Computed values

At the HISS level, orthorhombic PdFe$_{5}$Mn$_{2}$ (Imm2, no. 44) (remark: not the ground state; doubtful: the run may have ended in a false, metastable or unconverged electronic or spin state) shows a magnetic moment of 2.13 Bohr magnetons per atom.
At the r2SCAN meta-GGA level, orthorhombic FeScC$_{2}$ (Amm2, no. 38) shows a magnetic moment of 0.40 Bohr magnetons per atom.
At the HSEsol level, trigonal Ru$_{3}$Mn$_{8}$Nb (P3m1, no. 156) shows a theoretical energy gap of 0.00 eV.
At the DFT (PBEsol) level, tetragonal Hg$_{2}$SeS (P$\bar{4}$m2, no. 115) shows a formation energy of -0.18 eV atom⁻¹.
According to rev-vdW-DF2, rock-salt InSe (Fm$\bar{3}$m, no. 225) has a density of states within about 0.2 eV of the Fermi energy of 0.513 states/eV per atom and an avg. Fermi velocity v$_{F}$ of 8.202 10⁵ m/s.
According to PET-OMat-S (machine-learned potential), monoclinic Pt$_{2}$Rh$_{3}$Fe$_{2}$ (C2/m, no. 12) (remark: not the ground state) has a lowest zone-center optical phonon frequency (negative if imaginary) of 96.83 cm⁻¹.
At the r2SCAN+D3(BJ) level, monoclinic C$_{6}$H$_{14}$O$_{5}$ (C2, no. 5) (at 1.5 GPa) shows a V/N of 7.0 Å3/atom. Experimentally, C6H14O5 (C2) at ambient pressure has a volume of 7.92 Å³/atom (296 K, diffraction).
At the HSE06 hybrid DFT level, scheelite-type MoCaO$_{4}$ (at 6 GPa) shows a V/N of 12.3 Å3/atom. Experiment gives MoCaO4 (I41/a) at ambient pressure a volume of 12.99 Å³/atom (298 K, diffraction).
According to HSE06+D3, monoclinic CI$_{3}$F$_{3}$Si (C2/m, no. 12) (at 1.5 GPa) has a theoretical direct band gap of 3.827 eV and a hole effective mass (harmonic mean over directions) of 1.709 m_0.
According to DFT (PBEsol), orthorhombic Zn$_{3}$STe$_{2}$ (Imm2, no. 44) has a V/N of 24.8 Å3/atom.
According to r2SCAN+D3(BJ), rhombohedral VS$_{2}$ (R3m, no. 160) (lattice fixed to that of TaS$_{2}$) has a density of states within about 0.2 eV of the Fermi energy of 0.246 states/eV per atom, a DOS spin polarization near E$_{F}$ of 93.50 % and a largest atomic spin magnetic moment of 1.188 μB.
According to r2SCAN meta-GGA, Ag₂MgSiTe₄ (I4̄2m, No. 121) has a formation energy of -0.33 eV atom⁻¹.
According to WC, tetragonal TaTiVO$_{6}$ (P4$_{2}$nm, no. 102) has a magnetic moment of 0.22 Bohr magnetons per atom.
At the mBEEF level, rhombohedral In$_{3}$VO$_{6}$ (R3, no. 146) (ferromagnetic) shows a magnetic moment of 0.20 Bohr magnetons per atom.
At the DFT-LDA level, tetragonal AgBaSeF (P4/nmm, no. 129) shows a V/N of 20.8 Å3/atom.
At the r2SCAN meta-GGA level, LaCoPtSi2 (P4/nmm) shows an aggregate shear-wave velocity V$_{S}$ of 2.701 km s⁻¹ and a Debye temperature Θ$_{D}$ from the average sound velocity of 347.7 K.
At the r2SCAN meta-GGA level, Ti6CoPt (I4/mmm) (+2% biaxial strain in the (001) plane, other dimensions held) shows an average nearest-neighbor distance of 2.726 Å, a min. Co–1NN distance of 2.690 Å and a distance from Co to its farthest first-shell neighbor of 2.690 Å.
According to LDA+SOC, rhombohedral Ga$_{2}$Zn$_{2}$Ca$_{2}$Ba (R$\bar{3}$m, no. 166) has a density of states within about 0.2 eV of the Fermi energy of 0.491 states/eV per atom.
At the r2SCAN meta-GGA level, VPd4Au3 (Fmmm) (-1% biaxial strain in the (001) plane) shows a V/N of 15.7 Å3/atom.
According to HSE06 hybrid DFT, brownmillerite-type In$_{2}$Sr$_{2}$O$_{5}$ (uniaxial [010] strain of -1%) has a distance from In to its farthest first-shell neighbor of 2.271 Å and a ⟨ε$_{⊥}$⟩ of 0.329 %.
According to DFT (PBEsol), cubic Cd$_{3}$GeO (Pm$\bar{3}$m, no. 221) (lattice fixed to that of Ca$_{3}$GeO) has a density of states within about 0.2 eV of the Fermi energy of 0.399 states/eV per atom.
According to PET-OMat-S+D3(BJ) (machine-learned potential), Ga8Te5Se3 (Pm) (Pm order with 47% unlike pairs) has a V/N of 28.0 Å3/atom.
At the vdW-DF2 level, tetragonal Mg$_{2}$NaCsP$_{2}$ (P4mm, no. 99) shows a V/N of 28.5 Å3/atom.
According to DFT (PBEsol), rhombohedral Au$_{5}$Ag$_{2}$ (R$\bar{3}$m, no. 166) has a bulk modulus B$_{0}$ of 159 GPa.